Calculated properties

r2SCAN+rVV10 gives SrPbMnO4 (P4/mbm) a volume of 12.9 Å³ per atom. r2SCAN+rVV10 gives CrMoO3 (R-3) a volume of 10.2 Å³ per atom. DFT (r2SCAN) gives cubic U$_{4}$PdGa$_{12}$ (Im$\bar{3}$m, cubic) a volume of 18.8 Å³ per atom. DFT (r2SCAN) predicts that tetragonal CaCu$_{2}$SiS$_{4}$ (I$\bar{4}$2m, tetragonal) has a volume of 19.6 Å³ per atom. Experiment gives BaTe (Fm-3m) a volume of 42.62 Å³/atom (diffraction). r2SCAN+rVV10 gives B1 BaTe a volume of 43.2 Å³ per atom. r2SCAN+D4 predicts that orthorhombic AsCl$_{3}$ (P2$_{1}$2$_{1}$2$_{1}$, orthorhombic) has a volume of 28.4 Å³ per atom. DFT (r2SCAN) predicts that cubic K$_{2}$NaTlF$_{6}$ (Fm$\bar{3}$m, cubic) has a volume of 16.4 Å³ per atom. DFT (r2SCAN) predicts that ilmenite-type CaPbO$_{3}$ has a volume of 14.5 Å³ per atom. r2SCAN+rVV10 gives tetragonal MnCuP (P4$_{2}$/mmc, tetragonal) a volume of 14.3 Å³ per atom. DFT (r2SCAN) predicts that CaCo4Be2B2 (P-4) has a volume of 10.8 Å³ per atom. DFT-PBE predicts that tetragonal ordered EuHf$_{0.5}$Zr$_{0.5}$O$_{3}$ (I4/m, tetragonal) has a volume of 13.9 Å³ per atom. r2SCAN+rVV10 predicts that BeAlB (F-43m) has a volume of 10.1 Å³ per atom. DFT-PBE gives cubic Ta$_{2}$WOs (F$\bar{4}$3m, cubic) a volume of 16.5 Å³ per atom. DFT (r2SCAN) gives hexagonal SrMnAs (P6$_{3}$/mmc, hexagonal) a volume of 25.1 Å³ per atom. DFT-PBE gives orthorhombic ordered Ga$_{0.5}$Al$_{0.5}$N (Pna2$_{1}$, orthorhombic) a volume of 11.2 Å³ per atom. DFT (r2SCAN) gives Li3Ru2ZnP3 (P4/nmm) a volume of 15.6 Å³ per atom.